Computed values

| Crystal | Space group | Case | Theory | Remark | Result | expt. |
|---|---|---|---|---|---|---|
| NiAs-type CrSb | - | under uniaxial strain of -1% in the [11$\bar{2}$0] direction | PBE | - | volume 20.5 Å³/atom | unstrained CrSb (P63/mmc): volume 19.88 Å³/atom (diffraction) |
| CrWN$_2$ | P$\bar{3}$m1, trigonal | +2% uniaxial deformation along [0001], cell otherwise fixed | PBE | doubtful | theoretical band gap 0.00 eV | - |
| K$_3$Na$_3$Cu$_6$As$_4$ | Cm, monoclinic | -1.5% (001) biaxial strain | PBEsol | doubtful | electron effective mass m* 0.31 m_0 | - |
| Zr$_2$Nb$_3$C$_2$N$_3$ | Cm, monoclinic | under uniaxial strain of +1.5% in the [100] direction | PBEsol | - | DOS(E$_F$) 0.349 states/eV per atom; strain energy 3.035 meV atom⁻¹; uniaxial stress σ (positive in tension) 5.422 GPa | - |
| Sn$_2$CGe | Pmn2$_1$, orthorhombic | under an applied pressure of 1 GPa | LDA | - | near-Fermi-level density of states (DOS, window half-width ≈ 0.2 eV) 0.069 states/eV per atom | - |
| GeSiN$_2$O | P2$_1$, monoclinic | -1.2% (001) biaxial strain | PBEsol | - | electron effective mass m* 0.43 m_0 | - |
| Si2GeSn | R3m | +2.4% uniaxial strain along [1-100], other dimensions held | PET-MAD-S 1.6 (machine-learned potential) | - | lowest zone-center optical phonon frequency (negative if imaginary) 65.52 cm-1 | - |
| Hf$_2$NbMoC$_4$ | R3m, rhombohedral | - | PET-OMat-S (machine-learned potential) | without LO-TO splitting | highest-frequency Γ mode without LO–TO splitting 681 cm-1 | - |
| rock salt PbSe | Fm$\bar{3}$m, cubic | -1% (111) biaxial strain | PBE | doubtful: the gap is so narrow that the bands may be inverted | direction-averaged hole mass m$_h$ (harmonic mean) 0.125 m_0 | unstrained PbSe (Fm-3m): hole mass 0.34 m_e (300 K) |
| ZrTiS$_4$ | P$\bar{4}$m2, tetragonal | under an applied pressure of 8 GPa | LDA | - | a-axis length 4.160 Å; c-axis lattice parameter 5.984 Å; D$_{calc}$ 4.286 g cm⁻³; average nearest-neighbor distance ⟨d$_{NN}$⟩ 2.426 Å; min. Ti–1NN distance 2.387 Å; longest Ti–neighbour distance in the first coordination sphere 2.387 Å | - |
| I$_2$O$_5$ | P2$_1$/c, monoclinic | -3% (010) biaxial strain | MACE-MPA-0 (machine-learned potential) | - | volume 16.1 Å³/atom | - |
| Sn$_2$PbZrO$_6$ | Fm$\bar{3}$m, cubic | - | PBE | - | direction-averaged hole mass m$_h$ (harmonic mean) 0.474 m_0 | - |
| InGaS$_2$ | - | two-dimensional crystal | WC | - | theoretical minimum vertical band gap 1.908 eV | - |
| GaB$_5$P$_3$As$_3$ | P3m1, trigonal | - | r²SCAN | - | volume 13.9 Å³/atom | - |
| h-TiAl$_2$ | - | +2.4% uniaxial deformation along [100], cell otherwise fixed | PBE | - | near-Fermi-level density of states (DOS, window half-width ≈ 0.2 eV) 0.474 states/eV per atom; strain energy 5.511 meV atom⁻¹; uniaxial stress σ (positive in tension) 4.534 GPa | - |
| B$_6$AsSb$_5$ | P3m1, trigonal | - | SevenNet-0 (machine-learned potential) | - | heat of formation 0.29 eV per atom | - |